{"formula": "ZrW2Se8", "sg": "P-3m1", "xc": "GFN1-xTB (tight binding)", "mean atomic volume [Å3/atom]": 27.4}
{"formula": "HfZrV2O8", "sg": "P422", "xc": "PET-OMat-S (machine-learned potential)", "mean atomic volume [Å3/atom]": 10.6}
{"formula": "Ag5 Li3", "sg": "P4/mmm, tetragonal", "xc": "WC", "mean density of states in a window of roughly ±0.2 eV centred on EF [states/eV per atom]": 0.337}
{"formula": "Al1 Mo4 W1", "sg": "C2/m, monoclinic", "case": "(001) biaxial strain, ε = +2%", "xc": "SevenNet-l3i5 (machine-learned potential)", "total energy per atom referenced to zero strain [meV atom⁻¹]": 10.02, "mean biaxial stress (tension positive) [GPa]": 5.011}
{"formula": "Cu2 Se3", "sg": "Cmcm, orthorhombic", "case": "(010) biaxial strain, ε = +1.6%", "xc": "r²SCAN+rVV10", "mean density of states in a window of roughly ±0.2 eV centred on EF [states/eV per atom]": 0.484, "total energy per atom referenced to zero strain [meV atom⁻¹]": 2.208, "mean biaxial stress (tension positive) [GPa]": 1.103}
{"formula": "Co2 Cu1 Pd2", "sg": "I4mm, tetragonal", "xc": "mBEEF", "net magnetic moment μ [μB/atom]": 0.82}
{"formula": "Ba1 Bi2 Ca4 P2 Sr1", "sg": "P4mm, tetragonal", "case": "P4mm configuration, 100% heteroatomic pairs", "xc": "SevenNet-0 (machine-learned potential)", "mean atomic volume [Å3/atom]": 38.0}
{"formula": "C3H6N2S", "sg": "P21/c, monoclinic", "case": "under 0.5 GPa", "xc": "HISS", "calculated lowest direct bandgap [eV]": 5.476}
{"formula": "Al3 In1 P1 Sb3", "sg": "R3m, rhombohedral", "xc": "PET-OMAD-S (machine-learned potential)", "remark": "without LO-TO splitting", "top zone-centre optical mode [cm^-1]": 411}
{"formula": "Nb1 Ta1 W2", "sg": "Pmmm, orthorhombic", "xc": "DFT (LDA)", "mean density of states in a window of roughly ±0.2 eV centred on EF [states/eV per atom]": 0.711, "mean Fermi velocity ⟨vF⟩ [10⁵ m/s]": 6.649}
{"formula": "Al1 Mn1 Pt1", "sg": "P63/mmc, hexagonal", "xc": "DFT-PBEsol", "net magnetic moment μ [μB/atom]": 1.09}
{"formula": "Cd1 Cu2 Se1 Sn1 Te3", "sg": "Ama2, orthorhombic", "xc": "DFT-PBEsol", "heat of formation [eV/atom]": -0.20}
{"formula": "S1 Se2 Zn3", "sg": "P3m1, trigonal", "xc": "DFT (LDA)", "remark": "doubtful: it includes the strain energy of another functional's geometry", "heat of formation [eV/atom]": -0.66}
{"formula": "La5 Se4 Y1", "sg": "I4/m, tetragonal", "xc": "DFT-r2SCAN", "heat of formation [eV/atom]": -1.50}
{"formula": "HfZr3SiC2", "sg": "Cmcm", "xc": "AM05", "mean density of states in a window of roughly ±0.4 eV centred on EF [states/eV per atom]": 0.472}
{"formula": "Al1 Cu4 In1 S6", "sg": "Cm, monoclinic", "case": "under uniaxial strain of +1% in the [001] direction", "xc": "DFT-HSE06", "mean density of states in a window of roughly ±0.4 eV centred on EF [states/eV per atom]": 0.409, "total energy per atom referenced to zero strain [meV atom⁻¹]": 0.401, "stress along the uniaxial loading direction (positive for tension) [GPa]": 0.708}
{"formula": "C9H6FNO3Se", "sg": "P-1", "case": "on the lattice of C9H6FNO3S", "xc": "rVV10", "remark": "doubtful", "conduction-band effective mass [m0]": 6.40}
{"formula": "Ba1 Hf2 O6 Pb1", "sg": "Pmm2, orthorhombic", "case": "[001]–[010] shear strain: +2.25%", "xc": "DFT-r2SCAN", "remark": "doubtful", "reciprocal of the direction-averaged inverse hole effective mass [m0]": 1.609}
{"formula": "Hf4 S3 Se5", "sg": "Pm, monoclinic", "case": "Pm configuration, 50% heteroatomic pairs", "xc": "HSE06+D3", "mean atomic volume [Å3/atom]": 24.9}
{"formula": "Ni9 Ti1 Y1 Zr1", "sg": "R3m, rhombohedral", "case": "(0001) biaxial strain, ε = +1%", "xc": "DFT-r2SCAN", "a-axis length [Å]": 4.848, "c [Å]": 23.28, "theoretical density [g/cm3]": 7.949, "mean nearest-neighbor separation [Å]": 2.469, "shortest Ti nearest-neighbour distance [Å]": 2.721, "distance from Ti to its farthest first-shell neighbor [Å]": 3.205}
{"formula": "Co3 Fe1", "sg": "P4/mmm, tetragonal", "case": "cell parameters taken from FeRu3", "xc": "DFT-r2SCAN", "remark": "doubtful", "element-resolved orbital moment for the most magnetic element [μB]": 0.060}
{"formula": "Al5 N2 P2 Sb1", "sg": "I-4m2, tetragonal", "xc": "DFT-HSE06", "remark": "doubtful", "mean density of states in a window of roughly ±0.2 eV centred on EF [states/eV per atom]": 0.111}
{"formula": "As1 Ca1 Cu1 F1", "sg": "P4/nmm, tetragonal", "case": "under uniaxial strain of +1% in the [100] direction", "xc": "WC", "calculated E_gap [eV]": 0.00}
{"formula": "C22H14N2", "sg": "P21/c, monoclinic", "case": "under 6 GPa", "xc": "r²SCAN+D3(BJ)-ATM", "mean atomic volume [Å3/atom]": 7.5, "lab value": "C22H14N2 (P21/c) at ambient pressure: volume = 9.59 Å³/atom (293 K, diffraction)"}